Computed values

[GGA-PBEsol] RbCoCrF6 [P312]: total magnetic moment per atom = 0.7 μB per atom
[HSE06+D3] monoclinic C₁₄H₁₀Br₂ [No. 14]: unit-cell edge length a = 5.688 Å, lattice constant b = 16.70 Å, lattice parameter c = 7.184 Å, crystallographic density Dx = 1.871 g cm⁻³, average nearest-neighbor distance ⟨dNN⟩ = 1.189 Å, angle β between the conventional lattice vectors a and c = 118.5 degrees
[r²SCAN] monoclinic Ca₂GaSe₄ [No. 14]: Debye temperature (elastic) = 238.2 K
[AM05] A15 Nb3Al [Pm-3n]: density of electronic states g(E) within roughly 0.2 eV on either side of the Fermi level = 1.526 states/eV per atom
[PBEsol+SOC] hexagonal TiPdS₂ [No. 187]: calculated band gap = 0.0 eV
[r²SCAN] triclinic CuAlSSe [No. 1], P1 site ordering, fraction of unlike pairs = 58%: E − E(I212121 ordering) = 0.227 meV per atom
[HSE] tetragonal Cu₆PNbS₈ [No. 115]: volume per atom = 23 Å³ per atom
[vdW-DF3-opt2] tetragonal Rb₂GeBr₂I₂ [No. 139], ε_biax = -1% in the (001) plane: calculated band gap = 1.3 eV
[SevenNet-0 (machine-learned potential)] NbIrCo2 [Amm2], +2% uniaxial strain along [010], other dimensions held: E(ε) − E(0) = 4.646 meV per atom, longitudinal stress in uniaxial tension (+) or compression (−) = 5.542 GPa
[DFT-LDA] hexagonal HgP₂ [No. 194] (remark: doubtful: it includes the strain energy of another functional's geometry): formation enthalpy = 0.1 eV per atom
[SevenNet-l3i5 (machine-learned potential)] rhombohedral NaLiGeTeO₆ [No. 146]: bulk modulus = 56 GPa
[DFT-LDA] rhombohedral ScAl₂GeNO [No. 166]: density of electronic states g(E) within roughly 0.4 eV on either side of the Fermi level = 0.483 states/eV per atom
[HSE] monoclinic HfZrSi₄C₆ [No. 8], ε_biax = -1% in the (001) plane: calculated lowest direct band-gap energy E_dir = 1.217 eV, harmonic mean of the directional hole effective masses = 0.884 m0, E(ε) − E(0) = 2.081 meV per atom, mean in-plane stress (negative in compression) = -2.626 GPa
[SevenNet-l3i5 (machine-learned potential)] trigonal Lu₂O [No. 164]: C44 = 45.99 GPa, ν_VRH = 0.260, polycrystalline longitudinal elastic wave velocity vl = 3.241 km s⁻¹, transverse sound velocity vt of the polycrystalline aggregate = 1.845 km s⁻¹, Debye temperature (elastic) = 237.9 K
[HSE] CsTiI3 [P63/mmc], +1% biaxial strain in the (10-10) plane: total magnetic moment per atom = 0.4 μB per atom
[r²SCAN] rhombohedral Ba₃Te₂O₉ [No. 166]: electron effective mass m* = 0.30 m0
[HISS] monoclinic MnPt₂Co₃ [No. 12]: calculated band gap = 0.0 eV
[HSE] rhombohedral ordered In₀.₅Al₀.₅Sb [No. 160], ε_biax = -1% in the (0001) plane: calculated lowest direct band-gap energy E_dir = 1.013 eV
[r²SCAN] trigonal CoRuAl [No. 156], at the lattice parameters of CoAgAl (remark: doubtful): G_VRH = 72.92 GPa, Hill Young's modulus EH = 179.7 GPa, C11 = 234.9 GPa, C12 = 77.48 GPa, C13 = 45.24 GPa, C33 = 206.7 GPa
[DFT-LDA] monoclinic VSn₂S₆ [No. 12]: total magnetic moment per atom = 0.1 μB per atom
[WC] L10 AuCu [P4/mmm], +1.6% uniaxial strain along [110]: volume per atom = 14 Å³ per atom [expt.: unstrained AuCu (P4/mmm): volume = 14.39 Å³/atom (diffraction)]
[r²SCAN] orthorhombic Rb₄ZrTiP₄ [No. 23]: bulk modulus = 24 GPa
[RPA@r2SCAN] SnC [P63/mmc]: formation enthalpy = 1.2 eV per atom
[DFT-LDA] rhombohedral RbCuF₆ [No. 148] (remark: without LO-TO splitting): highest optical phonon frequency at Γ = 636 1/cm
[r²SCAN] monoclinic Mg₃HgZn₂S₆ [No. 8]: electron effective mass m* = 0.25 m0
[rev-vdW-DF2] trigonal Hf₂NbSe₂Te₄ [No. 156], ε_biax = +1.5% in the (0001) plane: volume per atom = 27 Å³ per atom
[MS0] monoclinic Ag₂Sb₂MnSe₆ [No. 12]: calculated band gap = 0.0 eV
[PBEsol+SOC] cubic NbIrCoCu [No. 216]: density of electronic states g(E) within roughly 0.2 eV on either side of the Fermi level = 0.368 states/eV per atom
[DFT-LDA] Sr2RhAl [R3m]: density of electronic states g(E) within roughly 0.2 eV on either side of the Fermi level = 0.717 states/eV per atom, Fermi-surface average of vF = 4.002 10⁵ m/s
[MVS] alpha-Sr₂VO₄ [No. 139]: density of electronic states g(E) within roughly 0.2 eV on either side of the Fermi level = 0.290 states/eV per atom, DOS spin polarization near EF = 92.09 %, maximum spin magnetic moment on a single atom = 0.981 Bohr magnetons
[WC] rhombohedral Ba₂IrAl [No. 160]: density of electronic states g(E) within roughly 0.2 eV on either side of the Fermi level = 0.994 states/eV per atom, Fermi-surface average of vF = 2.355 10⁵ m/s
[WC] tetragonal CrRh₆Ag [No. 123]: density of electronic states g(E) within roughly 0.2 eV on either side of the Fermi level = 1.055 states/eV per atom, DOS spin polarization near EF = 12.55 %, maximum spin magnetic moment on a single atom = 0.840 Bohr magnetons